Benchmark for Zn2P2O7 (C2/c)

Formation energy
- lab: -600 kcal/mol, or -2.365 eV/atom (formation enthalpy, single crystal, 298.15 K)
- calculated, r2SCAN+rVV10: -2.225 eV/atom
- calculated, DFT (r2SCAN): -2.182 eV/atom
- calculated, hybrid DFT (HSE06): -2.108 eV/atom
- calculated, DFT (PBEsol): -2.033 eV/atom

Static dielectric constant
- lab: 7.5 (α, ceramic, microwave frequency, sintered at 875 C)
- calculated, DFT (PBEsol): 8.312
- calculated, DFT (r2SCAN): 8.058

Density
- lab: 4.13 g/cm³ (α, single crystal, X-ray density, X-ray diffraction)
- calculated, r2SCAN+rVV10: 4.25 g/cm³
- calculated, DFT (r2SCAN): 4.15 g/cm³
- calculated, hybrid DFT (HSE06): 4.03 g/cm³

Volume
- lab: 10.96 Å³/atom (diffraction)
- calculated, hybrid DFT (HSE06): 11.42 Å³/atom
- calculated, r2SCAN+rVV10: 10.81 Å³/atom
- calculated, SevenNet-0 (machine-learned potential): 11.85 Å³/atom
- calculated, DFT (PBEsol): 11.2 Å³/atom
- calculated, DFT (r2SCAN): 11.09 Å³/atom